Calculated properties

Formula & Space group & System & Method & Remark & Result & observed \\
\hline
InGa5P3As3 & Cm & - & LDA & - & hole conductivity effective mass (directional harmonic mean) 0.138 m₀ & - \\
In$_{2}$GaAlSe$_{6}$ & Cm, No. 8 & - & PBE & - & hole conductivity effective mass (directional harmonic mean) 0.702 m₀ & - \\
WMoS$_{2}$Se$_{2}$ & P$\bar{6}$m2, No. 187 & under uniaxial strain of +1% in the [1$\bar{1}$00] direction & PBE+D3(BJ) & - & hole conductivity effective mass (directional harmonic mean) 0.731 m₀; strain-induced change in total energy 1.087 meV per atom; stress along the uniaxial loading direction (positive for tension) 2.019 GPa & - \\
Y2Sc2InN5 & R3m & -3% biaxial strain in the (11-20) plane & PBE & - & hole conductivity effective mass (directional harmonic mean) 0.610 m₀; strain-induced change in total energy 29.30 meV per atom; mean in-plane stress σ$_{∥}$ (positive = tensile) -12.30 GPa & - \\
MnWO4 & P2/c & (100) plane strained biaxially by +4.5%, remaining dimensions unchanged & PBEsol & - & hole conductivity effective mass (directional harmonic mean) 1.125 m₀; largest on-site spin moment 4.324 Bohr magnetons; strain-induced change in total energy 41.05 meV per atom; mean in-plane stress σ$_{∥}$ (positive = tensile) 11.97 GPa & MnWO4 (P2/c): ordered moment 4.6 μB (for Mn, at a low temperature, by neutron powder diffraction, on a polycrystal) \\
Na$_{2}$H$_{2}$OSe & Pm, No. 6 & - & PBE+D3(BJ) & doubtful & hole conductivity effective mass (directional harmonic mean) 0.962 m₀ & - \\
Hf$_{3}$SiO$_{8}$ & Immm, No. 71 & - & revPBE & - & hole conductivity effective mass (directional harmonic mean) 1.776 m₀ & - \\
Pb$_{2}$ZrSnO$_{6}$ & Amm2, No. 38 & (100) biaxial strain, ε = -3% & LDA & - & hole conductivity effective mass (directional harmonic mean) 1.564 m₀ & - \\